Formula	Space group	experimental value	Functional	Remark	Normalized volume derivative of the magnetic moment, (V/M)(dM/dV)	Bulk modulus B [GPa]
MgPtNbO₆	No. 102	-	r²SCAN	-	0.44	189
SrAg2RhF8	P2/m	-	r²SCAN	-	0.03	52.3
Sc₄CoRh₂	No. 166	-	r²SCAN	-	3.07	102
La₅Zn₃	No. 123	-	r²SCAN	-	1.26	37.0
Ti₅VRu₄	No. 123	-	r²SCAN	-	2.25	196
V₆MnCo	No. 123	-	r²SCAN	-	6.02	161
Ba3Sr7Ga4	C2/m	-	r²SCAN	-	1.19	18.0
Fe₂B₇	No. 55	-	r²SCAN	-	2.76	261
MnRhO₄	No. 14	-	r2SCAN+U	-	0.82	230
NiMnTe	No. 216	-	r²SCAN	-	0.03	104
MnFeIr4Ga2	P4/mmm	-	r²SCAN	-	0.20	247
CaMn₂Al₉	No. 191	-	r²SCAN	-	1.49	74.8
ordered Ba₀.₄Sr₀.₆	No. 166	-	r²SCAN	-	-0.14	10.4
PbFe(BO₃)₂	No. 148	-	r2SCAN+U	-	-0.01	129
Zr₂Co₂Cu	No. 71	-	r²SCAN	-	3.34	145
BaYBi	I4/mmm	-	r2SCAN+rVV10	-	0.07	36.8
ZnPdRh₂O₆	No. 65	-	r²SCAN	-	0.26	203
Ti₁₀CoSnSb₄	No. 97	-	r²SCAN	-	2.05	124
Ba₃Zn₂	No. 123	-	r²SCAN	-	1.65	16.5
MgTiNiPt	No. 216	-	r²SCAN	-	1.23	155
Cu₃MnSe₂S₂	No. 5	-	r²SCAN	-	1.21	71.8
YCo₉Si₂	No. 141	-	r²SCAN	-	1.09	154
Ta2FeB2	P4/mbm	-	r²SCAN	-	1.37	271
Ba₂SrZn	No. 123	-	r²SCAN	-	0.49	14.4
Y₅Fe₂Ag	No. 140	-	r²SCAN	-	0.93	53.8
NiRu3Ir12	P4/mmm	-	r²SCAN	-	6.83	355
Sc₃Co₄P₄	No. 71	-	r²SCAN	-	6.49	162
Zr₆VTe₂	No. 189	-	r²SCAN	-	3.41	106
Y₂CuSi	No. 11	-	r²SCAN	-	0.33	79.0
NdCoAsO	P4/nmm	bulk modulus = 111.2 GPa (powder, 300 K, synchrotron XRD in a diamond anvil cell to 23.6 GPa)	r²SCAN	4f moments left out	0.53	101
La₇AgMn₈O₂₄	No. 221	-	r2SCAN+U	-	0.33	189
CrMo₂Se₄S₂	No. 7	-	r2SCAN+rVV10	-	0.49	37.9